1. chromium telluride (CrTe₂) (Pnnm): r2SCAN magnetic moment 0.74 μB/atom [experiment: CrTe2 (P-3m1): saturation moment per atom = 0.7 μB (magnetisation)]
2. Cu2ZnTcO6 (P1): r2SCAN formation energy -1.14 eV/atom
3. silver tantalum sulfide (AgTaS₃) (Cmcm): r2SCANh formation energy -0.83 eV/atom
4. NiFe2VO6 (C2): r2SCAN volume 9.8 Å³/atom
5. CaGe₂O₅ (P1̄): PBE density 4.65 g/cm³, energy above competing phases 6 meV/atom, cohesive energy 5.17 eV/atom [experiment: CaGe2O5 (phase not stated): density = 4.86 g/cm³]
6. chalcopyrite LiGaSe₂: DD-RSH-CAM with spin-orbit coupling calculated excess of the least direct gap over the band gap by DD-RSH-CAM 0.00 eV
7. scandium nickel silicide (Sc₃Ni₂Si₄) (P6̄2m): PBE density 4.23 g/cm³, energy above competing phases 92 meV/atom, cohesive energy 5.21 eV/atom, states at Fermi level 0.54 per eV per atom
8. lutetium boride (LuB) (Fm3̄m), non-spin-polarized: r2SCAN density 9.06 g/cm³, cohesive energy 5.07 eV/atom, states at Fermi level 1.44 per eV per atom
9. Gd2Ru5Ga9 (I4/mmm): r2SCAN density 9.47 g/cm³, cohesive energy 4.62 eV/atom, states at Fermi level 0.21 per eV per atom
10. CuFeSiO4 (Fdd2): r2SCAN+rVV10 volume 10.2 Å³/atom
11. RaBa2Cl6 (P-62m): r2SCAN0 calculated least direct gap 6.93 eV, density 4.36 g/cm³, energy above competing phases 19 meV/atom
12. gold chromium fluoride (AuCrF₅) (C2/c): r2SCAN+U formation energy -2.13 eV/atom
13. YTiB4 (P6/mmm): the RPA on formation and cohesion (on PBEsol's orbitals) (remark: from hcp Ti) formation energy by the RPA -0.83 eV per atom
14. strontium manganese oxide (Sr₂Mn₂O₅) (Pbam): r2SCAN+U+rVV10 fit to orders magnon bandwidth by the fit to orders 104 meV, Curie-Weiss temperature by the fit to orders 27 K, magnon speed by the fit to orders 17.5 km/s
15. TiVCu₂Sn₂ intermetallic (P6₃/mmc): r2SCAN bulk modulus 112 GPa
16. AcGe (Cmcm): r2SCAN density 8.23 g/cm³, energy above competing phases 50 meV/atom, cohesive energy 4.49 eV/atom, states at Fermi level 0.62 per eV per atom